DFT-LDA run on NbW (space group Pm-3m) finished: mean atomic volume = 16 Å³ per atom
GFN1-xTB (tight binding) run on ordered Ge0.5Si0.5C (space group P-4m2, tetragonal), [001] axis strained uniaxially by -1% finished: mean atomic volume = 12 Å³ per atom
DFT (PBEsol) run on GaBAsSb (space group R3m, rhombohedral) finished: mean atomic volume = 20 Å³ per atom
DFT (PBEsol) run on PtLi8O6 (space group R-3, rhombohedral) finished: mean atomic volume = 8 Å³ per atom
optB88-vdW run on rock-salt magnesium sulfide (space group Fm-3m, cubic) finished: mean atomic volume = 18 Å³ per atom [experimental value: volume 17.61 Å³/atom (diffraction)]
r2SCAN meta-GGA run on B1 titanium carbide, -1.2% (001) biaxial strain finished: mean atomic volume = 10 Å³ per atom [experimental value: unstrained TiC (Fm-3m): volume 10.13 Å³/atom (diffraction)]
r2SCAN meta-GGA run on ordered AlP0.5As0.5 (space group P-4m2, tetragonal), +2% (001) biaxial strain finished: mean atomic volume = 22 Å³ per atom
Stillinger-Weber (force field) run on mercury telluride (HgTe) (space group F-43m, cubic), under an applied pressure of 6 GPa finished: mean atomic volume = 30 Å³ per atom [experimental value: HgTe (F-43m) at ambient pressure: volume 33.70 Å³/atom (diffraction)]
EAM (force field) run on hcp rhenium, under an applied pressure of 2.5 GPa finished: mean atomic volume = 15 Å³ per atom [experimental value: Re (P63/mmc) at ambient pressure: volume 14.71 Å³/atom (diffraction)]
PET-OMAD-S (machine-learned potential) run on B1 sodium fluoride finished: mean atomic volume = 13 Å³ per atom [experimental value: volume 12.49 Å³/atom (341 K, diffraction)]
r2SCAN meta-GGA run on AlNaSi (space group P4/nmm, tetragonal) finished: mean atomic volume = 21 Å³ per atom [experimental value: volume 21.03 Å³/atom (diffraction)]
DFT (PBE) run on calcium titanate (CaTiO3) (space group R-3, rhombohedral) finished: mean atomic volume = 12 Å³ per atom [experimental value: CaTiO3 (Pnma): volume 11.17 Å³/atom (diffraction)]
DFT (PBEsol) run on zinc-blende ZnS, [111] axis strained uniaxially by +0.5% finished: mean atomic volume = 19 Å³ per atom [experimental value: unstrained ZnS (F-43m): volume 19.09 Å³/atom (diffraction)]
GFN1-xTB (tight binding) run on In4P3Bi (space group P-43m, cubic) finished: mean atomic volume = 30 Å³ per atom
DFT (PBEsol) run on TlBiTeSe (space group C2/m) finished: mean atomic volume = 31 Å³ per atom
PET-OMAD-S (machine-learned potential) run on AuYO2 (space group P63/mmc, hexagonal) finished: mean atomic volume = 16 Å³ per atom
r2SCAN meta-GGA run on MgCu2-type Pt2Y finished: mean atomic volume = 19 Å³ per atom [experimental value: volume 18.34 Å³/atom (diffraction)]
DFT (PBEsol) run on boron nitride (BN) (space group F-43m, cubic), [110] axis strained uniaxially by -3% finished: mean atomic volume = 6 Å³ per atom [experimental value: unstrained BN (F-43m): volume 5.91 Å³/atom (diffraction)]
SevenNet-0 (machine-learned potential) run on zinc-blende aluminum arsenide (space group F-43m, cubic), [001] axis strained uniaxially by +1.5% finished: mean atomic volume = 24 Å³ per atom [experimental value: unstrained AlAs (F-43m): volume 22.67 Å³/atom (diffraction)]
r2SCAN meta-GGA run on rock-salt CsCl (space group Fm-3m) finished: mean atomic volume = 43 Å³ per atom [experimental value: volume 43.24 Å³/atom (diffraction)]
DFT (PBE) run on L10 AuCu (space group P4/mmm) finished: mean atomic volume = 15 Å³ per atom [experimental value: volume 14.39 Å³/atom (diffraction)]
r2SCAN meta-GGA run on AlB2-type vanadium diboride (space group P6/mmm, hexagonal), under an applied pressure of 5 GPa finished: mean atomic volume = 8 Å³ per atom [experimental value: VB2 (P6/mmm) at ambient pressure: volume 7.82 Å³/atom (diffraction)]
MS2 run on ordered Mg0.5Hg0.5S (space group P-4m2, tetragonal) finished: mean atomic volume = 24 Å³ per atom
DFT-LDA run on Co2ZrSi2 (space group I4/mmm), at 10 GPa finished: mean atomic volume = 12 Å³ per atom
r2SCAN meta-GGA run on WC-type niobium nitride (space group P-6m2, hexagonal) finished: mean atomic volume = 11 Å³ per atom [experimental value: volume 10.44 Å³/atom (diffraction)]
r2SCAN+D3(BJ) run on B1 lithium fluoride, under an applied pressure of 5 GPa finished: mean atomic volume = 8 Å³ per atom [experimental value: LiF (Fm-3m) at ambient pressure: volume 8.17 Å³/atom (diffraction)]
DFT-LDA run on Ba4Cl5F3 (space group P-43m, cubic) finished: mean atomic volume = 27 Å³ per atom
DFT-LDA run on LaRbO2 (space group R-3m, rhombohedral), under an applied pressure of 5 GPa finished: mean atomic volume = 18 Å³ per atom [experimental value: LaRbO2 (R-3m) at ambient pressure: volume 19.82 Å³/atom (diffraction)]
PET-OMAD-S (machine-learned potential) run on GaAlP2 (space group P-4m2), +2.4% biaxial strain in the (110) plane finished: mean atomic volume = 21 Å³ per atom
PBE+D3 run on cubic perovskite cesium calcium fluoride (remark: doubtful) finished: mean atomic volume = 19 Å³ per atom
MACE-MPA-0 (machine-learned potential) run on L11 CuNi finished: mean atomic volume = 11 Å³ per atom
PBE+D4 run on rock-salt rubidium bromide (space group Fm-3m, cubic) finished: mean atomic volume = 42 Å³ per atom [experimental value: volume 40.65 Å³/atom (diffraction)]